Calculated properties

* SiZr (#225): r2SCAN ΔH$_f$ -0.75 eV/atom; vs measured: SiZr (phase not stated): formation enthalpy = -155 kJ/mol (298 K)
* Se$_2$Zr (#137), at a pressure of 2 GPa: HSE06@PBE calculated minimum direct energy gap 1.460 eV; vs measured: Se2Zr (P-3m1) at ambient pressure: smallest direct gap = 1.61 eV